| compound | space group | case | method | remark | result | expt. |
|---|---|---|---|---|---|---|
| W2MoCrN4 | P3m1 | neutral Cr-on-Mo antisite, 32-atom cell | LAK | - | density of states within about 0.4 eV of the Fermi level 0.373 states/eV per atom; spin polarisation near the Fermi level -4.80 %; net spin moment of the cell 11.85 μB; largest spin moment on one atom 2.610 μB | - |
| theta-Al2O3 | - | (001) face, 21.9 Å thick film | PBE+rVV10L | - | calculated smallest direct gap 2.856 eV | bulk Al2O3 (corundum (alpha), R-3c): optical gap = 8.8 eV (300 K, optical spectroscopy) |
| Al2SeS | - | sheet | DFT (PBE) | doubtful | ionization potential 5.98 eV | - |
| Li2PdH4 | I4/mmm | - | PET-OMat-S (machine-learned potential) | - | volume 9.3 Å³ per atom | - |
| RbMo3Te3 | P63/m | La substituting for Rb, 1 in 4 | DFT (PBE) | doubtful | substitution energy 0.61 eV | - |
| wurtzite BAs | P63mc | neutral B on the As site, 36-site supercell, μ_As at the As-rich limit | DFT (PBE) | - | formation energy 2.37 eV | - |
| InGa2AlS6 | Cm | - | HSE06@PBE | - | calculated smallest direct gap 2.064 eV | - |
| InGaAlAs3 | Cm | (010) face, 6.2 Å thick film | DFT (PBE) | - | ionization potential 5.10 eV | - |
| tetragonal GeO2 | - | (001) face, 5.8 Å thick film | DFT (PBE) | - | ionization potential 8.07 eV | - |
| WMoS4 | P-3m1 | neutral Mo vacancy, 48-atom supercell, elemental reference states | SevenNet-l3i5 (machine-learned potential) | doubtful: it includes the strain energy of another functional's geometry | formation energy 4.75 eV | - |
| Y2ScInN4 | I4/mmm | (100) face, 7.2 Å thick film | PBE0 | - | calculated band gap 1.78 eV | - |
| In3P2As | I4/mmm | - | DFT (r2SCAN) | - | lattice constant a 3.936 Å; lattice constant c 16.68 Å | - |
| Sn3S2Se4 | R3 | nanosheet, layer number N = 1 | PET-OMat-S+D3(BJ) (machine-learned potential) | - | formation energy -0.34 eV per atom | - |
| Mg2ZnO3 | Immm | - | PW91 | - | calculated smallest direct gap 3.635 eV | - |
| IrCu | R-3m | - | r2SCAN+rVV10 | doubtful: it includes the strain energy of another functional's geometry | formation energy 0.09 eV per atom | - |
| SnGeO4 | - | (100) slab, ~10 Å thick ({110} of the parent tetragonal lattice), outermost O replaced by Te | DFT (PBEsol) | - | work function 4.68 eV | - |
| CuZnSTe | R3m | - | DFT (r2SCAN) | - | volume 22.1 Å³ per atom | - |
| In5GaSe6 | - | nanosheet | DFT (PBEsol) | doubtful | ionization potential 5.89 eV | - |
| matlockite-type PbFBr | - | nanosheet, 2 layers thick | vdW-DF | - | cleavage energy 0.33 J/m² | - |
| SnCSi6 | R3m | Al substituting for C, 1 in 4 | LAK | doubtful | density of states within about 0.4 eV of the Fermi level 0.136 states/eV per atom | - |
| GeSn3Si2N8 | Pm | - | MACE-MPA-0 (machine-learned potential) | - | longitudinal speed of sound in a polycrystal 6.407 km/s; transverse speed of sound in a polycrystal 3.097 km/s; elastic Debye temperature 429.3 K | - |
| In3As2Sb | P1 | Si substituting for In (site 6 of 6), 1 in 12 | DFT (PBEsol) | doubtful | substitution energy 0.86 eV | - |
| InSb | - | (110) face, 9.2 Å thick film | revPBE | - | ionization potential 4.37 eV | ionisation energy = 4.84 eV (single crystal, (110) face, 1x1 surface) |
| RuNiSi4 | P4/mmm | - | DFT (PBE) | - | bulk modulus 157 GPa | - |
| RuB2 | Pmmn | neutral O interstitial, 24-site supercell, μ_B at the B-rich limit | WC | doubtful: it includes the strain energy of another functional's geometry | formation energy 0.80 eV | - |
| SnSe2 | P6222 | (10-11) face, 10.1 Å thick film | MACE-MPA-0 (machine-learned potential) | doubtful: the cells may differ in a second way, such as a distortion that only some of them made, so their differences needn't come from the stated change | surface energy 0.04 J/m² | - |
| SrPd2BiP | Fmm2 | - | DFT (PBEsol) | - | density of states within about 0.4 eV of the Fermi level 0.471 states/eV per atom | - |
| CoNiGeSi | - | (001) slab, ≈9-Å-thick layer, indices in the ordered crystal's lattice basis | DFT (PBEsol) | - | density of states within about 0.2 eV of the Fermi level 0.459 states/eV per atom | - |
| In7GaN8 | P3m1 | neutral In vacancy (site 1 of 7), 48-atom cell, from the pure elements | PET-OMat-S (machine-learned potential) | - | formation energy 5.80 eV | - |
| TiSiC2 | P63mc | (10-10) face, 8.3 Å thick film | PET-OMat-S (machine-learned potential) | - | surface energy 1.55 J/m² | - |
| InSbSTe2 | R3m | nanosheet, layer number N = 1 | r2SCAN+D3(BJ) | - | formation energy -0.27 eV per atom | - |
| AlTaO4 | P2/c | (001) face, 7.3 Å thick film | DFT-LDA | doubtful: it includes the strain energy of another functional's geometry | surface energy 1.93 J/m² | - |